Computed values

Compound, Space group, Case, Functional, Remark, Result, measured
tetragonal BaPdSiGe₂, "I4mm, No. 107", -, DFT-PBEsol, -, wavenumber of the lowest-lying optical phonon at the Brillouin zone centre (negative if imaginary) 110.5 cm^-1, -
NiAs-type TiAs, -, +3% shear deformation between [112̄0] and [11̄00], DFT-r2SCAN, -, DOS near E_F (about ±0.2 eV) 0.752 states/eV per atom; average v_F 3.131 10⁵ m/s; isotropically averaged Drude plasma energy 3.458 eV; orientationally averaged ρλ figure of merit 13.70 10⁻¹⁶ Ω m²; energy relative to the unstrained structure 2.869 meV per atom; shearing stress 1.755 GPa, -
tetragonal Ti₃Pt₄, "I4/mmm, No. 139", [100] axis strained uniaxially by +0.8%, HSEsol, -, DOS near E_F (about ±0.2 eV) 0.488 states/eV per atom; energy relative to the unstrained structure 0.338 meV per atom; axial stress under uniaxial loading (tensile positive) 0.904 GPa, -
orthorhombic SrAg₂GaSn, "Imm2, No. 44", -, PET-MAD-S 1.6 (machine-learned potential), -, formation energy -0.37 eV per atom, -
TaCo2Ga, Fm-3m, -, DFT-HSE06, -, net spin moment 0.50 μ_B/atom, -
rhombohedral Na₃AuTe₂, "R3̄c, No. 167", -, PET-OMat-S (machine-learned potential), -, bulk modulus 19 GPa, -
Ba3CdN2O, P4/mmm, on the lattice of Ba3CoN2O, DFT-r2SCAN, -, average nearest-neighbor distance ⟨d_NN⟩ 2.310 Å; mean distance between the cadmium site and the 2 closest atoms 2.012 Å, -
monoclinic Mo₃Te₂SSe₃, "Cm, No. 8", -, HISS+SOC, doubtful: it includes the strain energy of another functional's geometry, energy relative to the composition-weighted average of MoSSe and MoTeSe in their Cm forms 1.054 meV per atom, -
orthorhombic TiGeSi, "Cmmm, No. 65", -, WC, -, DOS near E_F (about ±0.2 eV) 0.884 states/eV per atom, -
MgCdRh2N2, P4/mmm, -, WC, -, DOS near E_F (about ±0.2 eV) 0.517 states/eV per atom, -
In4GaAlAs6, P3m1, -, optB88-vdW, -, cell volume per atom 27.9 Å³ per atom, -
HfSn4S3Se7, P3m1, -, TASK, -, effective mass of electrons 0.64 m₀, -
cubic Pd₄Al₃In₅, "P4̄3m, No. 215", -, DFT-r2SCAN, -, DOS near E_F (about ±0.4 eV) 0.382 states/eV per atom; maximum phonon frequency at Γ (simulation cell) 225.1 cm^-1; energy relative to the composition-weighted average of PdAl₂ and PdIn₂ in their Fm3̄m forms 60.35 meV per atom, -
rhombohedral Mg₂In₃GaO₈, "R3̄m, No. 166", -1.2% (112̄0) biaxial strain, HSEsol+SOC, -, calculated bandgap energy 3.60 eV, -
rhombohedral YPdSi₂, "R3̄m, No. 166", same cell size and shape as YPdGe₂, DFT-r2SCAN, -, intrinsic resistivity at 300 K 31.5 μΩ cm, -
cinnabar-type HgO, -, [0001] axis strained uniaxially by +1.6%, HSE06+D3, -, cell volume per atom 17.4 Å³ per atom, unstrained HgO (Imm2): volume 16.13 Å³/atom (diffraction)
monoclinic LaCuGa, "C2/m, No. 12", -, SevenNet-l3i5 (machine-learned potential), without LO-TO splitting, highest Γ-point phonon frequency 174 cm^-1, -
tetragonal TiTa₂N, "P4/nmm, No. 129", -, DFT-PBEsol, -, formation energy -0.87 eV per atom, -
monoclinic Ba₂SrPbSe₄, "P2/m, No. 10", +2.25% (001) biaxial strain, DFT-PBEsol, without LO-TO splitting, highest Γ-point phonon frequency 139 cm^-1, -
orthorhombic InGaAl₃P₅, "Imm2, No. 44", -, DFT-HSE06, -, cell volume per atom 21.4 Å³ per atom, -
monoclinic NaC₂O₂, "C2/m, No. 12", -, TASK, doubtful, harmonic average of the effective mass of holes over crystal directions 3.251 m₀, -
Ta2Fe, P-3m1, at 2.5 GPa, DFT-PBEsol, -, wavenumber of the lowest-lying optical phonon at the Brillouin zone centre (negative if imaginary) 129.9 cm^-1, -
AgICl6, Fm-3m, -, DFT (LDA), -, formation energy -0.36 eV per atom, -
SrAgCu2, R-3m, -, DFT-PBEsol, -, formation energy -0.04 eV per atom, -